Simulation summary

Hf<sub>3</sub>Sn<sub>2</sub>O<sub>8</sub> (Pc) / DFT-r2SCAN / volume: 14.0 Å³ per atom
CuSiO3 (P2/m) / r²SCAN+U+rVV10 / volume: 11.9 Å³ per atom; vs observed: CuSiO3 (R-3): volume = 15.50 Å³/atom (diffraction)
Ni<sub>2</sub>SbTe (P-6m2) / DFT-PBEsol / volume: 17.3 Å³ per atom
Fe<sub>2</sub>MnGa (P4/mmm) / DFT-r2SCAN / volume: 12.6 Å³ per atom
pyrite-type germanium(IV) oxide / DFT-HSE06 / volume: 8.6 Å³ per atom; vs observed: GeO2 (P42/mnm): volume = 9.20 Å³/atom (diffraction)
TiTe2 (P-31c) / r²SCAN+rVV10 / volume: 29.0 Å³ per atom; vs observed: TiTe2 (P-3m1): volume = 26.76 Å³/atom (diffraction)
BaIr2P4 (I4/mmm) / DFT-r2SCAN / volume: 19.0 Å³ per atom
RbTlSn<sub>2</sub>O<sub>3</sub> (P2<sub>1</sub>3) / DFT-r2SCAN / volume: 23.3 Å³ per atom
LiBa<sub>2</sub>YH<sub>4</sub>O<sub>2</sub> (I4/mmm) / DFT-r2SCAN / volume: 14.9 Å³ per atom
BeZnGe<sub>2</sub>As<sub>4</sub> (Pc) / DFT-r2SCAN / volume: 21.1 Å³ per atom
ZnAl<sub>7</sub>As<sub>8</sub> (F-43m) / DFT-r2SCAN / volume: 22.8 Å³ per atom
Sr-åkermanite (Sr2MgSi2O7) (P-421m) / DFT-r2SCAN / volume: 13.8 Å³ per atom; vs observed: volume = 13.81 Å³/atom (293 K, diffraction)